Compound  Space group  Case  Method  Volume per atom [Å³ per atom]  experiment
GaBNAs  Cmm2  -  rVV10  18.1  -
SnTi2Ca2O8  C2/m  uniaxially strained by +3% along [001]  r2SCAN+D3(BJ)-ATM  12.9  -
VPd3  Pm-3m  +3% uniaxial strain along [001]  TPSS  14.6  unstrained VPd3 (I4/mmm): volume = 14.34 Å³/atom (diffraction)
Al8Ru2Ni3Rh3  P4/mmm  -0.5% (001) biaxial strain  PBEsol  12.6  -